TiRuOsGe [P4/nmm] by DFT-r2SCAN -> average volume per atom 13.9 Å³/atom
Na3SbS3 [R3m] by DFT-r2SCAN -> average volume per atom 26.1 Å³/atom
CrNbVO6 [P4_2nm] by DFT-r2SCAN -> decomposition energy (negative if stable) 9 meV atom⁻¹
Cs2NaAlF6 [Fm-3m] by PBE0 -> calculated band-gap energy 9.82 eV
Ca(IO3)2 [P21] by DFT-PBE -> magnetization M 0.00 μB per atom
Ba6N3Br2Cl [P-3m1] by r2SCAN+rVV10 -> average volume per atom 28.3 Å³/atom
FeIn2O4(OH) [P3m1] by DFT-r2SCAN -> average volume per atom 11.4 Å³/atom
Co5Pt [R32] by DFT-r2SCAN -> calculated density 11.68 g cm⁻³, decomposition energy (negative if stable) 51 meV atom⁻¹, cohesive energy E_c 4.91 eV per atom, DOS at E_F 0.68 per eV per atom
MgSiO2(OH)2 [P2_1/c] by HSE06+D3 -> magnetization M 0.00 μB per atom
Rb2MoCl4 [P4/mmm] by r2SCAN+U+rVV10 -> calculated density 2.99 g cm⁻³, decomposition energy (negative if stable) 70 meV atom⁻¹
epsilon-FeO(OH) by DFT-HSE06 -> E_f -1.49 eV per atom [measured: FeO(OH) (phase not stated): formation enthalpy = -1.448 eV/atom (298 K)]
pyrite-type RuSe2 by DFT-r2SCAN -> bulk modulus K 149 GPa
ordered Cs0.5Li1.5ZnSe2 [Imm2] by DFT-r2SCAN -> average volume per atom 23.4 Å³/atom
NaCr2Cl6 [P1] by r2SCAN+U -> E_f -1.46 eV per atom
BaNbO(IO3)5 [Cc] by r2SCAN+rVV10 -> bulk modulus K 39 GPa
UBN [Cmcm] by PBEsol, harmonic -> PBEsol frequency of the lowest zone-center optical mode (imaginary given as negative) 128 1/cm, ω_max(Γ) (PBEsol, no NAC) 983 1/cm, lowest cell-doubling zone-boundary phonon frequency from PBEsol (imaginary frequencies given as negative) 76 1/cm, PBEsol minimum phonon frequency ω_min (negative if imaginary, otherwise set to 0) 0 1/cm, maximum lattice vibrational frequency at the PBEsol level 983 1/cm, ⟨ω_ph⟩ from PBEsol 433 1/cm
Rb2ZnF4 [Pnma] by r2SCAN+rVV10 -> E_f -2.82 eV per atom
Ba2FeRhO6 [R-3m] by r2SCAN+U -> magnetization M 0.20 μB per atom
Rb3Cu4Br12 [Im-3m] by r2SCAN+rVV10 -> average volume per atom 27.3 Å³/atom
Cu2SnS3 [C2] by r2SCAN+rVV10 -> average volume per atom 19.8 Å³/atom [measured: Cu2SnS3 (Cc): volume = 20.06 Å³/atom (293 K, diffraction)]
ThI2Cl2 [I4_122] by DFT-PBE -> average volume per atom 46.2 Å³/atom
NaSbS2 [Pna2_1] by HSE06+D3 -> calculated band-gap energy 1.53 eV [measured: NaSbS2 (monoclinic, C2/c): band gap = 1.73 eV (powder, 300 K, UV-Vis diffuse reflectance)]
La2Ir3Si3 [I-4m2] by DFT-PBE -> magnetization M 0.00 μB per atom
HgIn2Se4 [I-4] by GW (G₀W₀@r2SCAN) -> calculated band-gap energy 1.64 eV [measured: band gap = 1.45 eV]